formula; symmetry; case; method; remark; ionization potential [eV]; lab value
brucite-type H₂NiO₂; -; freestanding sheet, 1 monolayer; HSE06; -; 4.18; -
B₂NP; No. 160; (11-20) facet, film 5.8 angstroms in thickness; HSE03; -; 5.75; -
InAlSbBi; No. 160; (11-20) facet, film 4.6 angstroms in thickness; PBE; -; 4.73; -
CdMnSeTe; No. 160; (11-20) facet, film 4.4 angstroms in thickness; PBE; not the ground state; 4.66; -
SnSSe; No. 31; freestanding sheet, 1 monolayer; PBE+D3(BJ); -; 6.13; -
Ti₂N₂O; No. 36; (010) facet, film 12.1 angstroms in thickness; PBE; -; 4.65; -
β-Ga2Se3; Cc; (010) surface, 5.8 Å film; PBE+D3(BJ); -; 5.36; -
SnSi₂; No. 156; (11-20) facet, 4.1 Å slab, dangling bonds saturated with H; r²SCAN+rVV10; -; 5.15; -
zinc blende SiGe; -; (110) facet, 17.8 Å slab, dangling bonds saturated with H; PBE; -; 4.46; -
SnO; No. 31; freestanding sheet, 4L; LDA; -; 5.16; SnO (P4/nmm): ionisation energy = 4.65 eV (film, p-type, measured in air, photoelectron spectroscopy in air)
orthorhombic GeS; No. 62; freestanding sheet, 2L; r2SCAN; -; 5.12; GeS (orthorhombic (GeS-type, Pnma)): ionisation energy = 5.7 eV (photoemission)
wurtzite-derived MgGeN₂; -; (100) facet, film 13.7 angstroms in thickness; PBE0@PBE; -; 6.15; -
GeBiSbTe₄; No. 10; freestanding sheet, 1 monolayer; LDA; -; 5.25; -
ferroelectric orthorhombic ZrO₂; -; (100) facet, film 5.2 angstroms in thickness; r2SCAN; -; 7.67; -
Ga₄Te₂SeS; -; freestanding sheet; PBE; doubtful; 5.51; -
Cd₃SSeTe; No. 44; (010) facet, film 6.6 angstroms in thickness; HSE06@PBE; -; 5.86; -
InGaSe₂; No. 164; freestanding sheet, 1 monolayer; LDA; doubtful; 6.27; -
ZnSnAsSb; R3m; (11-20) surface, 8.5 Å film; PW91; -; 4.63; -
Ga2AlNP2; Imm2; (100) surface, 3.6 Å film; PW91; -; 5.09; -
GeSi₅; No. 156; (11-20) facet, 7.7 Å slab, dangling bonds saturated with H; SCAN; -; 4.91; -
MoO₃-II; No. 11; freestanding sheet, 1 monolayer; PBEsol; -; 8.23; MoO3 (Pnma): ionisation energy = 9.5 eV
hexagonal ZnTe; No. 186; (11-20) facet, film 10.9 angstroms in thickness; r2SCAN; -; 5.57; ZnTe (cubic): ionisation energy = 5.76 eV (298 K, photoelectric threshold)
Hg₂SSe; No. 156; (11-20) facet, film 8.7 angstroms in thickness; HSE03; -; 6.06; -
InN; -; film with its surfaces parallel to the (11-20) planes, ~7 Å thick, outermost In replaced by Ga; PBE; -; 5.66; -
Al₂GeSiO₇; No. 8; (010) facet, film 11.8 angstroms in thickness; PBE; -; 7.02; -
SnGe₂Se₃; No. 156; (11-20) facet, film 6.0 angstroms in thickness; AM05; -; 4.54; -
alpha-GeSe; No. 62; freestanding sheet, 3L; rev-vdW-DF2; -; 4.71; GeSe (orthorhombic (GeS-type, Pnma)): ionisation energy = 5.47 eV (photoemission)
As₄P₃Br₃; No. 8; freestanding sheet, 2L; PBE+D3(BJ); doubtful; 5.22; -
CdCl₂; No. 115; freestanding sheet, 1 monolayer; LDA; -; 7.79; -
Li₄NCl; No. 166; (11-20) facet, film 3.6 angstroms in thickness; PBEsol; -; 2.79; -
TiSnS₄; -; film with its surfaces parallel to the (110) planes, slab thickness of about 8 Å, surface indexed in the ordered cell; r2SCAN; -; 6.31; -
Ga₃PAs₂; No. 44; (100) facet, film 5.9 angstroms in thickness; PBEsol; -; 5.13; -